We ran r²SCAN on Ba₂CuTeSe₆ [I4/m, no. 87] (external pressure of 0.5 GPa) and found that its length of lattice vector a is 6.734 angstrom, its unit-cell parameter c is 12.53 angstrom, its ρ_calc is 5.492 g/cm³, its mean nearest-neighbor separation is 2.710 angstrom, its shortest bond length from Cu to its first coordination sphere is 2.385 angstrom and its d_max from Cu to its first coordination shell is 2.385 angstrom.
When InGaAl₂O₆ [R3, no. 146] is calculated with PBE0@PBE, the calculated direct band gap is 5.480 eV.
We ran GGA-PBEsol on Cd₂MnO₄ [Fmmm, no. 69] (at the lattice parameters of Pb₂MnO₄) and found that its mean nearest-neighbor separation is 2.087 angstrom and its average Cd-site bond length (9 nearest neighbors) is 2.657 angstrom.
We ran PET-MAD-S 1.6 (machine-learned potential) on InGaAlN₃ [P3m1, no. 156] (uniaxial strain ε = +1.2% along [0001]) and found that its volume per atom is 12 Å³/atom.
We ran GGA-PBE on GeSiO₄ [Cmmm, no. 65] ([001], [010] shear strain component = +3%) (remark: without LO-TO splitting) and found that its maximum zone-center phonon frequency (no LO-TO splitting) is 847 cm⁻¹.
We ran HSE06@PBE on Te₂MoO₉ [Cmmm, no. 65] and found that its calculated VBM–CBM gap is 1.5 eV.
We ran vdW-DF-C09 on HfAuGa [P6̄m2, no. 187] and found that its volume per atom is 18 Å³/atom.
When Al₂Cu [I4/mmm, no. 139] is calculated with PW91, the average DOS within approximately ±0.2 eV of the Fermi level is 0.361 states/eV per atom.
When FeCoC₂O₆ [R3̄, no. 148] is calculated with DFT-LDA, the volume per atom is 9 Å³/atom.
We ran PET-MAD-S 1.6 (machine-learned potential) on Cu₂InAlSe₄ [P3̄m1, no. 164] (uniaxially strained by +2.25% along [112̄0], zero transverse strain) and found that its total energy per atom referenced to zero strain is 2.760 meV/atom and its uniaxial tensile stress (negative in compression) is 1.590 GPa.
When SnGeSi₄ [Imm2, no. 44] ((001) in-plane biaxial strain of -0.75%) is calculated with HSE06@PBE (remark: doubtful: the step to a band edge, which was taken from another method's bands, may not hold here), the calculated VBM–CBM gap is 0.9 eV.
When Ta₃NbN₄O₄ [Cm, no. 8] (-3% biaxial strain parallel to (100), zero out-of-plane strain) is calculated with GGA-PBEsol, the calculated direct band gap is 2.204 eV.
In the lab, unstrained HGaO2 (Pnma) shows a volume of 8.19 Å³/atom (diffraction). When tsumgallite (HGaO₂) (uniaxial strain ε = +1.5% along [010]) is calculated with GGA-PBEsol, the volume per atom is 8 Å³/atom.
We ran DFT-LDA on a sheet of MoWS4 (+6% biaxial strain in its plane) and found that its E_vac − E_VBM is 5.8 eV.
We ran rev-vdW-DF2 on PbGePAs [R3m] (remark: doubtful: the gap is so narrow that the bands may be inverted) and found that its CBM effective mass is 0.06 mₑ.
Experiment gives Ba0.5Sr0.5TiO3 (alloy, Pm-3m) an electronic permittivity of 5.43 (298 K, square of refractive index, film deposited at 25% OMR, refractive index squared) and a refractive index of 2.37 (film, at 600 nm, 298 K). We ran GGA-PBE on BaSrTi₂O₆ [P4mm, no. 99] and found that its frequency of the lowest Γ-point optical mode (negative values denote imaginary frequencies) is -99.06 cm⁻¹, its average ε_∞ is 5.902, its long-wavelength index of refraction (isotropic average) is 2.429 and its optical anisotropy Δn (n_e − n_o) is -0.173.
When InNi₃ [I4/mmm, no. 139] (at the lattice parameters of TaNi₃) is calculated with GGA-PBEsol, the average DOS within approximately ±0.2 eV of the Fermi level is 1.083 states/eV per atom, the average Fermi velocity is 2.659 10⁵ m/s, the largest single-site spin moment (m_max) is 0.000 μ_B, the orientationally averaged unscreened plasma frequency is 4.861 eV, the ab-plane unscreened plasma frequency is 4.708 eV and the Drude ħω_p (c-axis component) is 5.154 eV.
We ran PET-OMat-S (machine-learned potential) on L12 PdCu₃ [Pm3̄m, no. 221] ((001) in-plane biaxial strain of -2%) (remark: without LO-TO splitting) and found that its maximum zone-center phonon frequency (no LO-TO splitting) is 243 cm⁻¹.
We ran r²SCAN on ZrTiNb4N6 [C2] (-0.8% biaxial strain in the (001) plane) and found that its length of lattice vector a is 5.446 angstrom, its lattice constant b is 9.134 angstrom, its unit-cell parameter c is 5.417 angstrom, its ρ_calc is 7.691 g/cm³, its mean nearest-neighbor separation is 2.152 angstrom and its shortest bond length from Nb to its first coordination sphere is 2.135 angstrom.
We ran DFT-LDA on TiNbSi4 [F222] and found that its average DOS within approximately ±0.2 eV of the Fermi level is 0.264 states/eV per atom.
We ran HSE on BaSnHfTiO₆ [F4̄3m, no. 216] and found that its calculated VBM–CBM gap is 3.5 eV.
When HfVN₂ [P4/mmm, no. 123] is calculated with r²SCAN (remark: not the ground state), the average DOS within approximately ±0.2 eV of the Fermi level is 0.332 states/eV per atom, the average Fermi velocity is 4.861 10⁵ m/s, the spin polarisation near the Fermi level is 42.63 % and the largest single-site spin moment (m_max) is 1.880 μ_B.
When SnSi3C2Ge2 [Pmm2] (+1.5% uniaxial strain along [010]) is calculated with GGA-PBEsol, the length of lattice vector a is 3.183 angstrom, the lattice constant b is 3.839 angstrom, the unit-cell parameter c is 10.71 angstrom, the ρ_calc is 4.722 g/cm³, the mean nearest-neighbor separation is 2.075 angstrom and the shortest bond length from Ge to its first coordination sphere is 2.365 angstrom.
When Ga₂AlSb₃ [P3m1, no. 156] (ordered P3m1 structure with 33% unlike-atom pairs) is calculated with GGA-PBE, the ρ_calc is 4.888 g/cm³, the mean nearest-neighbor separation is 2.691 angstrom, the length of lattice vector a is 4.386 angstrom and the unit-cell parameter c is 21.68 angstrom.
When RbAu₄In₂ [I4/mcm, no. 140] is calculated with GGA-PBEsol, the average DOS within approximately ±0.4 eV of the Fermi level is 0.362 states/eV per atom.
When Al₄PAs₃ [Amm2, no. 38] is calculated with PBEsol+D3(BJ) (remark: without LO-TO splitting), the maximum zone-center phonon frequency (no LO-TO splitting) is 415 cm⁻¹.
We ran DFT-LDA on YMo₄N₅ [P4/mmm, no. 123] (uniaxial strain ε = +3% along [001]) and found that its calculated VBM–CBM gap is 0.0 eV.
We ran PET-OMat-S+D3(BJ) (machine-learned potential) on vacancy-ordered double perovskite Rb2SnBr6 [Fm-3m] (on the lattice of K2SnBr6) and found that its polycrystalline longitudinal sound velocity is 2.507 km/s, its v_t (polycrystal) is 1.338 km/s and its Debye temperature from elastic constants is 139.1 K.
When P₂OSe₂ [P4/nmm, no. 129] is calculated with DFT-LDA, the volume per atom is 16 Å³/atom.
We ran GGA-PBEsol on YInN2 [P4/mmm] and found that its E_f is -0.8 eV/atom.
When low cristobalite (SiO₂) (uniaxial strain ε = -1.5% along [001]) is calculated with GGA-PBE, the total energy per atom referenced to zero strain is 0.805 meV/atom and the uniaxial tensile stress (negative in compression) is -0.684 GPa.
When HfZr₂Ti₂N₅ [C2/m, no. 12] ((001) in-plane biaxial strain of +1%) is calculated with GGA-PBE, the average DOS within approximately ±0.2 eV of the Fermi level is 0.410 states/eV per atom, the total energy per atom referenced to zero strain is 3.428 meV/atom and the mean in-plane stress σ_∥ (positive = tensile) is 5.002 GPa.